[PET-OMat-S (machine-learned potential)] Hg3S2Se [#156], at 3 gigapascals: Hill shear modulus = 15.44 GPa, VRH Young's modulus = 42.69 GPa, second-order elastic constant C11 = 87.54 GPa, second-order elastic constant C12 = 48.80 GPa, second-order elastic constant C13 = 44.70 GPa, second-order elastic constant C33 = 93.09 GPa
[LDA] B20 cobalt monosilicide: Hill shear modulus = 135.3 GPa, VRH Young's modulus = 344.5 GPa, second-order elastic constant C11 = 428.4 GPa, second-order elastic constant C12 = 165.7 GPa, second-order elastic constant C44 = 138.0 GPa, ν (Hill average) = 0.273 [observed: C11 = 345.3 GPa (single crystal, 300 K), C12 = 133.2 GPa (single crystal, 6.5 K, sound velocities), C44 = 118.5 GPa (single crystal, 6.5 K, sound velocities)]